Calculated properties

- monoclinic Y2LaCaTe4 (P2/m), [001] axis strained uniaxially by -0.8%: hybrid DFT (HSE06) computed band gap 0.00 eV
- triclinic C2H18CdN2O12S2 (P-1), at a pressure of 0.5 GPa: rVV10 computed band gap 4.44 eV
- KRbU2O6 (Fm-3m): hybrid DFT (HSE06) computed band gap 3.40 eV
- LaPtSbO6 (P-31m): hybrid DFT (HSE06) computed band gap 2.52 eV
- filled beta-cristobalite-type TaCsN2 (Fd-3m): DFT (PBEsol) computed band gap 2.11 eV; vs observed: band gap = 2.2 eV (powder, diffuse reflectance)
- hexagonal GaCr3C2 (P6_3/mmc), [11-20] axis strained uniaxially by +0.5%: hybrid DFT (HSE06) computed band gap 0.00 eV
- monoclinic CoAsS (cobalt arsenic sulfide) (P2_1/c), using the CoPS cell parameters: DFT (r2SCAN) computed band gap 0.19 eV; vs observed: unstrained CoAsS (cobaltite, Pca21): band gap = 0.5 eV
- tetragonal ZnNiRhHf (I-4m2): DFT (LDA) computed band gap 0.00 eV
- trigonal CrNbSi3C5 (P3m1): vdW-DF-C09 computed band gap 0.00 eV
- rhombohedral Ga5In2PSb6 (R3m), at a pressure of 0.5 GPa: hybrid DFT (HSE06) computed band gap 0.00 eV
- orthorhombic Ti2Te (Cmcm): HSE03 computed band gap 0.00 eV
- Ba5Bi2OS (P4/mmm): TASK computed band gap 1.72 eV
- C18H12BrN3O3 (P-1): HSE06+D3 computed band gap 3.09 eV
- monoclinic C4H6N6O3 (C2/c): HSE06+D3 computed band gap 3.44 eV
- NiAs-type SnPt (P6_3/mmc): BLYP computed band gap 0.00 eV; vs observed: band gap = 0 eV (B8_1, a metal, no gap)
- tetragonal RuTa, uniaxial strain ∥ [001]: +1.5%, transverse dimensions constant: DFT (r2SCAN) computed band gap 0.00 eV
- Rh4CuAl3 (Pmmm): revTPSS computed band gap 0.00 eV
- Fe2CrCSn (P4/mmm), +2% biaxial strain in the (001) plane: hybrid DFT (HSE06) computed band gap 0.00 eV
- RuCoAg2Al6 (P3m1), -1.2% biaxial strain in the (10-10) plane: DFT (PBEsol) computed band gap 0.00 eV
- Mg2Sc2O5 (P63/mmc), -4.5% uniaxial strain along [1-100], other dimensions held: r2SCANh computed band gap 4.25 eV
- Mo4S3 (R-3m): rev-vdW-DF2 computed band gap 0.00 eV
- monoclinic CdClI (P2_1/m), [001] axis strained uniaxially by +1.2%: rev-vdW-DF2 computed band gap 2.12 eV
- monoclinic AgWSr2O6 (C2/m), [001] axis strained uniaxially by +1.2%: AM05 computed band gap 0.00 eV
- Nb2HfTaC2N2 (C2/m): HSE12s computed band gap 0.00 eV
- hexagonal GaNb4C2P (P-6m2), at a pressure of 1.5 GPa: DFT (r2SCAN) computed band gap 0.00 eV
- orthorhombic Ga2Cu4AgLiS8 (Amm2): PBEsol+DMFT computed band gap 0.00 eV
- tetragonal HgZnCuBSe4 (I-4), [100] axis strained uniaxially by +1%: LC-ωPBE computed band gap 5.77 eV
- trigonal ZnCr8Nb3 (P3m1): SCAN+rVV10 computed band gap 0.00 eV
- tetragonal CoHgC4N4Se4 (I-4), +1.6% biaxial strain parallel to (001): HISS computed band gap 3.75 eV
- In3GaAs4 (I4/mmm), -0.8% biaxial strain in the (001) plane: DFT (PBEsol) computed band gap 0.00 eV; vs observed: unstrained In3GaAs4 (alloy, F-43m): band gap = 0.57 eV (13 K, photoluminescence)
- trigonal RuLaSbO6 (P312): PBE0 computed band gap 0.65 eV
- Pb2MgCdSn2Se6 (C2): BEEF-vdW computed band gap 0.31 eV